Computed values

formula  space group  system  expt.  method  remark  result
ZrAuGa  F-43m  -  -  DFT (r2SCAN)  -  V/N 20.5 Å³/atom
MgZnZr2Bi2  Imma  -  -  DFT (r2SCAN)  -  density 8.057 g/cm^3; average nearest-neighbor distance 2.954 angstrom; cell parameter a 6.209 angstrom; b-axis lattice constant 6.223 angstrom; lattice parameter c 14.72 angstrom; mean separation ⟨d⟩ between magnesium and its 9 closest neighbors 3.113 angstrom
Ti4PdAg  Cmmm  -  -  DFT (r2SCAN)  -  enthalpy of formation -0.24 eV/atom
Lu3As2Bi  P-3m1  -  -  DFT-PBEsol  without LO-TO splitting  highest optical phonon frequency at Γ 192 cm-1
KVBrCl5  Imm2  -  -  hybrid DFT (HSE06)  -  calculated VBM–CBM gap 1.52 eV
AgCo2Al3  P4/mmm  -  -  PET-OMat-S (machine-learned potential)  -  highest phonon frequency at q = 0 for the cell used in the calculation 364.1 cm-1
AuCu2Al  Pmmm  fixed AuCu2Zn cell  -  hybrid DFT (HSE06)  doubtful: the k-mesh, or the interpolation on it, may be too coarse  electronic DOS in a window of about ±0.2 eV centered on the Fermi energy 0.235 states/eV per atom; average electron speed at the Fermi level 11.21 10⁵ m/s
NaAgCd4Ga2Se8  Pm  -  -  DFT-PBEsol  -  electron effective mass m* 0.08 mₑ
In4BiSb3S4  P1  -  -  PET-OMat-S+D3(BJ) (machine-learned potential)  -  G_Hill 11.80 GPa; polycrystalline Young's modulus (Hill) 29.57 GPa; highest phonon frequency at q = 0 for the cell used in the calculation 271.6 cm-1; InSbS–InBiS mixing energy (C2/m endmembers as reference) -0.088 meV atom⁻¹; VRH Poisson's ratio 0.253
WGe2  I4/mmm  -1% uniaxial deformation along [110]  -  PET-MAD-S 1.6 (machine-learned potential)  -  V/N 14.9 Å³/atom
Ti2ZrNi4Sb4  I-42m  -  -  PET-OMat-S (machine-learned potential)  -  softest optical mode frequency at q = 0 (negative if unstable) 96.86 cm-1
LiSr2NSe  P4/mmm  fixed LiSr2NTe cell  -  MN12-SX  -  calculated Eg^dir 1.254 eV
Ca4CoCuAg2N2  I4/mmm  -  -  BEEF-vdW  -  electronic DOS in a window of about ±0.2 eV centered on the Fermi energy 0.460 states/eV per atom; DOS spin polarization near EF -28.64 %; maximum atom-resolved spin moment 1.452 Bohr magnetons
Mg2Ti2Pd  I4/mmm  -  -  DFT-PBEsol  -  softest optical mode frequency at q = 0 (negative if unstable) 108.1 cm-1
LuIr  P63/mmc  -2.4% uniaxial strain along [0001]  unstrained LuIr (Pm-3m): volume = 18.50 Å³/atom (diffraction)  N12  -  V/N 21.3 Å³/atom
SrCa2SSe2  Immm  under biaxial strain of -1.2% in the (001) plane  -  DFT (LDA)  without LO-TO splitting  highest optical phonon frequency at Γ 255 cm-1
KTl2TaO4  Cm  under biaxial strain of -0.5% in the (001) plane  -  DFT (r2SCAN)  -  softest optical mode frequency at q = 0 (negative if unstable) 24.91 cm-1; average electronic part of the relative permittivity 3.893; zero-frequency electronic refractive index (directional average) 1.973
SrSeS  Cmcm  -  -  PET-OMAD-S+D3(BJ) (machine-learned potential)  without LO-TO splitting  highest optical phonon frequency at Γ 337 cm-1
CaMgBiI  R-3m  -  -  DFT (LDA)  -  V/N 32.5 Å³/atom
YRu  P6_3/mmc  -  -  optPBE-vdW  -  electronic DOS in a window of about ±0.2 eV centered on the Fermi energy 0.440 states/eV per atom; average electron speed at the Fermi level 6.324 10⁵ m/s; unscreened plasma energy averaged over polarisation directions 5.158 eV; unscreened plasma energy in the basal plane 2.567 eV; unscreened plasma frequency along c 8.164 eV; bulk resistivity × MFP, directional mean 14.95 10⁻¹⁶ Ω m²
BiInSb2Se6  Cm  -  -  optB86b-vdW  -  calculated Eg^dir 0.656 eV
TaSi2C3  P3m1  +2% uniaxial deformation along [0001]  -  HSEsol  -  softest optical mode frequency at q = 0 (negative if unstable) 58.56 cm-1
Fe4HfSi3  P4/mmm  -3% (001) biaxial strain, out-of-plane dimension fixed  -  hybrid DFT (HSE06)  -  softest optical mode frequency at q = 0 (negative if unstable) 194.7 cm-1
C7Si9  R3m  -  -  DFT-PBEsol  -  enthalpy of formation 0.46 eV/atom